Crystal	Space group	Theory	Result	measured
VTaN2	P-3m1	MACE-MPA-0 (machine-learned potential)	elastic constant C44 95.39 GPa; Poisson's ratio (Voigt–Reuss–Hill average) 0.313; longitudinal sound speed in the polycrystalline material 6.289 km/s; vt (polycrystal) 3.279 km/s; Debye temperature from elastic wave velocities 507.8 K	-
Cu2CoPt	R3m	EAM (force field)	elastic constant C44 40.36 GPa; Poisson's ratio (Voigt–Reuss–Hill average) 0.358; longitudinal sound speed in the polycrystalline material 3.990 km/s; vt (polycrystal) 1.875 km/s; Debye temperature from elastic wave velocities 271.9 K	-
Ti2TaAg3	P4/mmm	SevenNet-l3i5 (machine-learned potential)	elastic constant C44 64.06 GPa	-
In2NP	P-4m2	DFT (PBE)	elastic constant C44 46.15 GPa; Poisson's ratio (Voigt–Reuss–Hill average) 0.312; HV (empirical estimate) 5.351 GPa; longitudinal sound speed in the polycrystalline material 4.855 km/s; vt (polycrystal) 2.539 km/s; Debye temperature from elastic wave velocities 307.8 K	-
Au	Fm-3m	MS2	elastic constant C44 36.86 GPa; Poisson's ratio (Voigt–Reuss–Hill average) 0.435; longitudinal sound speed in the polycrystalline material 3.316 km/s; vt (polycrystal) 1.127 km/s; Debye temperature from elastic wave velocities 148.7 K	C44 = 42 GPa (fcc, 298 K), Poisson's ratio = 0.42 (hard drawn), longitudinal speed of sound = 3.24 km/s (polycrystal, 295 K), transverse speed of sound = 1220 m/s, Debye temperature = 170 K (fcc)
Al2LuYO6	P-3m1	MACE-MPA-0 (machine-learned potential)	elastic constant C44 138.6 GPa	-
AlWCo6	P4/mmm	PET-OMat-S (machine-learned potential)	elastic constant C44 152.5 GPa; Poisson's ratio (Voigt–Reuss–Hill average) 0.276; longitudinal sound speed in the polycrystalline material 5.656 km/s; vt (polycrystal) 3.147 km/s; Debye temperature from elastic wave velocities 463.4 K	-
PbAg	Pm-3m	DFT (PBEsol)	elastic constant C44 15.32 GPa; Poisson's ratio (Voigt–Reuss–Hill average) 0.441	-